HSE06 gives Be3N2 in R3m a computed minimum direct band gap of 5.13 eV. In the lab, Be3N2 (Ia-3) shows a band gap of 3.8 eV (film, ellipsometry).